1. chalcopyrite As₂CdSi: HSE06 calculated least direct gap 1.43 eV, calculated band gap with spin-orbit coupling 1.38 eV; vs observed: band gap = 1.52 eV, band gap = 1.55 eV (chalcopyrite)
2. CdO₂Zn in Pmc2₁: HSE06 calculated least direct gap 1.60 eV
3. CsIn₂KSb₈ in P2: HSE06 calculated least direct gap 1.59 eV
4. MoNi₃O₆ in R3: r2SCAN+U calculated least direct gap 2.00 eV
5. Pd5P8S2 in P21/c: HSE06 calculated least direct gap 1.35 eV
6. double perovskite InO₆SbSr₂: HSE06 calculated least direct gap 3.69 eV, calculated band gap with spin-orbit coupling 3.63 eV, density 6.33 g/cm³, energy above competing phases -39 meV/atom; vs observed: optical gap = 4.0 eV (roughly, leaving aside a weak absorption at lower energies, at room temperature, by diffuse reflectance, on a powder), band gap = 4.2 eV (powder, diffuse reflectance); InO6SbSr2 (cubic, Fm-3m): density = 6.34 g/cm³
7. Cl₈HfZr in C2: HSE06 calculated least direct gap 4.47 eV, calculated band gap with spin-orbit coupling 4.46 eV
8. cubic spinel Zn2GeO4 in Fd-3m: r2SCAN calculated least direct gap 2.21 eV; vs observed: Zn2GeO4 (R-3): band gap = 4.9 eV (300 K)
9. N₂O₅Zr₄ in Aea2: HSE06 calculated least direct gap 3.95 eV
10. Os₄Se₅Te₃ in P1: HSE06 calculated least direct gap 0.67 eV
11. Al₄O₁₂Si₃ in I-42d: HSE06 calculated least direct gap 7.71 eV
12. BiLa₅S₇Sr in P1: r2SCAN calculated least direct gap 1.16 eV
13. MnO₄Te in P2/c: HSE06 calculated least direct gap 2.13 eV, density 5.78 g/cm³
14. CdPbTe₂ in P-42₁m: HSE06 calculated least direct gap 0.64 eV
15. kyanite (Al₂O₅Si): PBE0 calculated least direct gap 8.59 eV, density 3.67 g/cm³, energy above competing phases 12 meV/atom; vs observed: band gap = 9.4 eV (kyanite, 300 K, normal-incidence specular reflectance), density = 3.61 g/cm³ (kyanite, specific gravity of mineral)
16. MgZnTeSe in R3m: HSE06 calculated least direct gap 2.54 eV